Formula & Space group & Case & Theory & Remark & Result & expt. \\
\hline
(0001)-oriented Hf$_{3}$CaO$_{7}$ surface & R$\bar{3}$m & - & r²SCAN & - & surface energy 0.81 J/m² & - \\
Sr5Co2N4 & P4/ncc & - & r²SCAN & - & calculated electronic band gap 0.53 eV & - \\
BiSeCl & Pnma & (001) surface & r²SCAN & - & surface energy 0.19 J/m² & - \\
Ga$_{3}$Zn$_{5}$Th$_{8}$Si$_{10}$ & P3m1 & - & r²SCAN & - & formation enthalpy -0.60 eV per atom & - \\
Sn4TeS3 & R3 & - & r2SCAN+rVV10 & - & G 11 GPa; elastic modulus 28 GPa & - \\
VCoB3 & Cmcm & (101) surface, no spin & GGA-PBEsol & - & surface energy 2.90 J/m² & - \\
GeSi4Br2 & P-3m1 & (01-12) surface & r2SCAN+D4 & - & surface energy 0.80 J/m² & - \\
Cu$_{4}$LiO$_{5}$ & I4/m & - & GGA-PBEsol & - & V/N 8.8 Å^3/atom & - \\
LaPd5Sb & R-3 & (0001) surface & the study of adsorption in the RPA (on RPBE's orbitals and structures) & - & E$_{top}$ − E$_{other}$ for CO (RPA, most favorable other site) -0.02 eV & - \\
In$_{2}$K$_{6}$NHS$_{5}$ & P1 & - & HSE & - & calculated electronic band gap 3.32 eV & - \\
Be2PoTe & P-4m2 & - & r²SCAN & - & r2SCAN electronic dielectric constant 7.58 & - \\
(010)-oriented Ga$_{2}$Te$_{3}$ surface & Cc & - & r2SCAN+rVV10 & - & surface energy 0.43 J/m² & - \\
CrFe$_{3}$N$_{4}$ & P$\bar{4}$m2 & - & r²SCAN & - & V/N 10.8 Å^3/atom & - \\
ZnLi$_{2}$Na$_{2}$TeO$_{6}$ & C2/m & - & r²SCAN & - & mass per unit volume 4.67 g/cm3; energy relative to the most stable decomposition products 30 meV atom⁻¹; cohesion energy 3.93 eV per atom & - \\
Nb$_{2}$Zr$_{2}$C$_{3}$As & P6$_{3}$/mmc & - & GGA-PBEsol & - & G 142 GPa; elastic modulus 354 GPa & - \\
Hf$_{4}$Bi$_{4}$Ba$_{3}$K$_{5}$O$_{24}$ & P$\bar{4}$2m & - & r²SCAN & - & G 93 GPa; elastic modulus 231 GPa & - \\
(001)-oriented Sn$_{4}$CrO$_{11}$ surface & P$\bar{1}$ & - & r2SCAN+rVV10 & - & semilocal IP 8.50 eV; electron affinity E$_{ea}$ calculated with a semilocal XC functional 6.58 eV & - \\
2H-WS$_{2}$ & P6$_{3}$/mmc & - & r2SCAN+rVV10 & without LO-TO splitting & maximum zone-center phonon frequency (no LO-TO splitting) 442 cm⁻¹ & highest zone-centre phonon = 438 cm⁻¹ (at 300 K, by infrared reflectance, on a pressed pellet) \\
Pt$_{4}$Rh & I4/m & - & r²SCAN & - & G 87 GPa; elastic modulus 234 GPa & - \\
MoTaTi & P3m1 & - & r²SCAN & - & B$_{0}$ 189 GPa & - \\
Ti5O4 & I4/m & - & r²SCAN & - & magnetic moment 0.00 μ_B/atom & - \\
Y12NbCo35B24 & Cmmm & - & r²SCAN & - & mass per unit volume 7.35 g/cm3; cohesion energy 5.52 eV per atom; density of states at the Fermi level 0.343 per eV per atom & - \\
Ti3Ni2Si3 & Cmcm & - & r²SCAN & - & mean E$_{vac}$ for a set of vacancies 1.89 eV & - \\
BaPbSe2 & Fd-3m & K on Ba's site & the study of a defect (r2SCAN, against HSE06's band edges, with one trapped carrier's self-interaction removed) & - & E$_{form}$ (mid-gap Fermi level, growth conditions favoring the defect) -0.49 eV & - \\